trigonal Al$_{6}$PAs$_{2}$Sb$_{3}$ (space group #156), +1.5% equibiaxial strain in (0001), other strain components zero; HSE06; computed smallest direct gap: 0.907 eV
orthorhombic In$_{3}$GaP$_{4}$ (space group #25); HSE06; computed smallest direct gap: 1.571 eV [measured: In0.75Ga0.25P (P63mc): band gap 1.6 eV (nanostructure, 10 K, photoluminescence assigned to band-to-band emission)]
trigonal K$_{2}$CuIrH$_{6}$ (space group #164), +0.5% (0001) biaxial strain; PBEsol; computed smallest direct gap: 1.714 eV
trigonal KTlO$_{2}$ (space group #164), fixed KInO$_{2}$ cell; DD-r2SCANH; computed smallest direct gap: 3.197 eV
β-beryllium monoxide, -2% (110) biaxial strain; GW (G0W0 from r2SCAN); computed smallest direct gap: 10.61 eV [measured: unstrained BeO (P63mc): band gap 10.5 eV]
Mg2SSe (space group P-4m2), +1.2% uniaxial strain along [001]; MGGAC; computed smallest direct gap: 4.144 eV
trigonal LiRhS$_{2}$ (space group #164); r2SCAN; computed smallest direct gap: 1.300 eV
trigonal RbNaZn$_{2}$P$_{2}$ (space group #164); PBE0; computed smallest direct gap: 2.349 eV
trigonal NaLi$_{2}$InP$_{2}$ (space group #164); mBJ; computed smallest direct gap: 1.492 eV
tetragonal RbKMg$_{2}$Sb$_{2}$ (space group #99); r2SCAN+D3(BJ); computed smallest direct gap: 1.653 eV
thortveitite-type lutetium disilicate; sX-LDA; computed smallest direct gap: 6.234 eV [measured: optical gap 7.15 eV (10 K, exciton peak in synchrotron VUV luminescence excitation)]
orthorhombic Ga$_{3}$Al$_{2}$As$_{4}$Sb (space group #44); M06-SX; computed smallest direct gap: 1.412 eV
orthorhombic MgZnO$_{2}$ (space group #21); HISS; computed smallest direct gap: 4.680 eV [measured: MgZnO2 (alloy, P63mc): band gap 4.5 eV (film)]
tetragonal RbCsMgBrCl$_{3}$ (space group #107); r2SCAN; computed smallest direct gap: 5.383 eV
tetragonal AgCu$_{2}$AsSe$_{4}$ (space group #121), fixed AgCu$_{2}$AsS$_{4}$ cell; HISS; computed smallest direct gap: 1.494 eV
orthorhombic YSeI (space group #59); DD-r2SCANH; computed smallest direct gap: 3.895 eV